DFT results

cubic perovskite CsCdF₃ (space group Pm3̄m), uniaxially strained by -2% along [110]; DFT (PBE); volume: 19 Å³ per atom
As₃Sb (space group Pm), uniaxially strained by -0.8% along [001]; PBEsol+D3(BJ); volume: 22 Å³ per atom
ZrVMo₂ (space group P2/m); DFT (r2SCAN); volume: 16 Å³ per atom
SnPtS₂Se₂ (space group P2/m); DFT-LDA; volume: 21 Å³ per atom
TaTiSi₂ (space group Cmmm); DFT (PBE); volume: 15 Å³ per atom
PbSrF₂I₂ (space group R3̄m); DFT (PBEsol); volume: 29 Å³ per atom
Eu2Pd5AlSi4 (space group Pmmm); PBE+U; volume: 18 Å³ per atom
alpha-quartz GeO₂, ε_biax = +1.5% in the (112̄0) plane; CHGNet 0.3.0 (machine-learned potential); volume: 15 Å³ per atom [experimental value: unstrained GeO2 (P3121): volume = 13.54 Å³/atom (298 K, diffraction)]
Hf₃ZrTi₂N₆ (space group P1̄), ε_biax = -1.6% in the (001) plane; DFT (r2SCAN); volume: 11 Å³ per atom
titanite (CaTiSiO₅) (space group C2/c), ε_biax = +1.5% in the (100) plane; rigid-ion Morse (force field); volume: 12 Å³ per atom [experimental value: unstrained CaTiSiO5 (C2/c): volume = 12.44 Å³/atom (diffraction)]
Ta₃SiGe₄ (space group P4̄3m); DFT (r2SCAN); volume: 24 Å³ per atom
Nb₂TiRe (space group P2/m); PET-OMAD-S (machine-learned potential); volume: 16 Å³ per atom
MgCuZn (space group Imma), ε_biax = +1.6% in the (001) plane; DFT (PBEsol); volume: 15 Å³ per atom
GaTaAs2I2 (space group Pm), at 1 GPa; PET-MAD-S 1.6+D3(BJ) (machine-learned potential); volume: 26 Å³ per atom
Zr2TiN3 (space group C2/m); PET-MAD-S 1.6 (machine-learned potential); volume: 11 Å³ per atom
GaAs; PBE+D3(BJ); volume: 23 Å³ per atom [experimental value: volume = 22.59 Å³/atom (diffraction)]
LiZrPt₂ (space group Fm3̄m), under 6 GPa pressure; PET-OMAD-S (machine-learned potential); volume: 15 Å³ per atom
Cu₃PBi (space group Pmm2); DFT (PBEsol); volume: 18 Å³ per atom
Sn3C2Ge (space group I-4m2); PET-MAD-S 1.6 (machine-learned potential); volume: 20 Å³ per atom
CoCuTe3 (space group C2/m); rev-vdW-DF2; volume: 22 Å³ per atom
MgRh₆P₄ (space group P6̄m2); PET-MAD-S 1.6 (machine-learned potential); volume: 14 Å³ per atom [experimental value: volume = 13.69 Å³/atom (diffraction)]
Ba₃CrMn₂O₉ (space group R3m); PBE+U; volume: 14 Å³ per atom
Ti2SSe3 (space group P3m1); rev-vdW-DF2; volume: 22 Å³ per atom
ScGaP₂ (space group P3m1); DFT (PBEsol); volume: 23 Å³ per atom